Measurements on C8H20Cu2I2N4S4 (P-1) at ambient pressure find a volume of 12.75 Å³/atom (296 K, diffraction). We ran MACE-MPA-0+D3(BJ) (machine-learned potential) on C8H20Cu2I2N4S4 (P-1) (at 0.5 GPa) and found that its atomic volume is 12.3 Å^3/atom.

When V3Sn (Pm-3n) is measured, the volume is 15.44 Å³/atom (diffraction). When A15 V3Sn (Pm-3n) is calculated with DFT (PBEsol), the atomic volume is 14.7 Å^3/atom.

We ran DFT (PBEsol) on TiWAlC (P-6m2) (-1% uniaxial strain along [1-100]) and found that its atomic volume is 13.1 Å^3/atom.

When Ta11W (Cmmm) is calculated with EAM (force field), the atomic volume is 17.8 Å^3/atom.

We ran r2SCAN meta-GGA on Sr₃Cu₂Fe₂O₅S₂ (I4/mmm) ((001) biaxial strain, ε = -2%) and found that its atomic volume is 14.2 Å^3/atom.

When AlW₄ (I4/m) is calculated with DFT (PBEsol), the atomic volume is 15.5 Å^3/atom.

When Co6TiSi4 (P-6m2) (at 2 GPa) is calculated with DFT (PBEsol), the atomic volume is 11.3 Å^3/atom.

When RuSi₂ (Fm3̄m) is calculated with DFT-LDA, the atomic volume is 14.6 Å^3/atom.

When BAl3P4 (Amm2) is calculated with HSE06 hybrid DFT, the atomic volume is 18.1 Å^3/atom.

We ran DFT (PBEsol) on Zr₄N₅ (I4/m) ((001) biaxial strain, ε = +0.8%) and found that its atomic volume is 12.9 Å^3/atom.

When BaSiSe₃ (C2/m) is calculated with PET-OMat-S (machine-learned potential), the atomic volume is 30.4 Å^3/atom.

We ran r2SCAN meta-GGA on Ca2Al3Ga5 (Amm2) (+1% biaxial strain in the (010) plane) and found that its atomic volume is 20.7 Å^3/atom.

We ran rVV10 on C20H18F2N2O4 (P-1) and found that its atomic volume is 8.7 Å^3/atom.

When V₅Al₄ (I4/mmm) is calculated with r2SCAN meta-GGA, the atomic volume is 14.1 Å^3/atom.

We ran MACE-MPA-0 (machine-learned potential) on Sr₄PdCu₃ (Pmm2) and found that its atomic volume is 28.7 Å^3/atom.

We ran PBEsol+D3(BJ) on Cd2InSbO6 (R3) and found that its atomic volume is 12.6 Å^3/atom.

We ran DFT-LDA on Ti₂GaN (R3̄m) and found that its atomic volume is 12.4 Å^3/atom.

As measured, Br (Cmce) has a volume of 32.99 Å³/atom (170 K, diffraction). When Br (C2/m) is calculated with PBEsol+D3(BJ) (remark: doubtful: it relaxed to a cell whose proportions differ from the given one's by over 8%), the atomic volume is 29.1 Å^3/atom.

We ran PET-OMat-S (machine-learned potential) on Al₄TaC₅ (I4/m) and found that its atomic volume is 10.1 Å^3/atom.

Experiment gives unstrained Cu2O (Pn-3m) a volume of 12.97 Å³/atom (diffraction). When Cu₂O (Imma) ((010) biaxial strain, ε = -0.5%) is calculated with DFT (PBEsol), the atomic volume is 12.4 Å^3/atom.

When NbCo₃ (I4/mmm) (at 6 gigapascals) is calculated with DFT-LDA, the atomic volume is 11.1 Å^3/atom.

We ran PET-OMat-S (machine-learned potential) on CoNi₄Cu₃ (Cmm2) and found that its atomic volume is 11.1 Å^3/atom.

As measured, C6H12N2O4 (P-1) at ambient pressure has a volume of 8.17 Å³/atom (120 K, diffraction). When C₆H₁₂N₂O₄ (P1̄) (at 4 gigapascals) is calculated with MACE-MPA-0+D3(BJ) (machine-learned potential), the atomic volume is 7.4 Å^3/atom.

When RuOCl₂ (Immm) is calculated with optB88-vdW, the atomic volume is 18.5 Å^3/atom.

We ran HSE06 hybrid DFT on In₂Ga₂NSb₃ (R3̄m) and found that its atomic volume is 21.6 Å^3/atom.

We ran PET-OMat-S (machine-learned potential) on ordered Co₂VSi₁.₅Ge₀.₅ (Amm2) and found that its atomic volume is 12.8 Å^3/atom.

We ran DFT (PBEsol) on Ta₆O (C2/m) (at 6 gigapascals) and found that its atomic volume is 15.7 Å^3/atom.

We ran PET-OMat-S (machine-learned potential) on Fe₂GaC (P6̄m2) ((101̄0) biaxial strain, ε = -2%) (remark: doubtful) and found that its atomic volume is 10.5 Å^3/atom.

When MgHg2S3 (Cc) (-1.2% uniaxial strain along [010]) is calculated with HSE06 hybrid DFT, the atomic volume is 24.7 Å^3/atom.

We ran PBEsol+D3(BJ) on NaBa₂O₆Br (Fm3̄m) and found that its atomic volume is 13.4 Å^3/atom.

We ran HISS on Ta₂WMo₆ (C2/m) (under uniaxial strain of +2% in the [001] direction) and found that its atomic volume is 16.0 Å^3/atom.

When CuP2VS6 (P2/c) is calculated with r2SCAN+D3(BJ) (remark: not the ground state), the atomic volume is 18.9 Å^3/atom.